First-principles data

- AlIn3Te4 (Pm-3m): DFT-r2SCAN calculated band gap 0.00 eV
- trigonal NbMoSeTe$_{3}$ (P3m1): N12-SX calculated band gap 0.00 eV
- ZrRuIrAl (F-43m): DFT-HSE06 calculated band gap 0.70 eV
- tetragonal CsSrH$_{2}$F (P4/mmm), +2% biaxial strain in the (001) plane: DFT-HSE06 calculated band gap 3.82 eV
- CaB2Te4 (Cccm): HISS+SOC calculated band gap 0.91 eV
- tetragonal GeS$_{2}$ (I$\bar{4}$2d), at 2 GPa: DFT-HSE06 calculated band gap 3.46 eV [experiment: GeS2 (amorphous) at ambient pressure: optical gap 3.15 eV]
- tetragonal NaAgCdGeSe$_{4}$ (I$\bar{4}$), +1% uniaxial strain along [100], other dimensions held: DFT-r2SCAN calculated band gap 1.26 eV
- 1T-TiTe$_{2}$, +1.5% shear strain between [1-100] and [11-20]: rVV10 calculated band gap 0.00 eV [experiment: unstrained TiTe2 (P-3m1): band gap 0 eV (metallic, no gap)]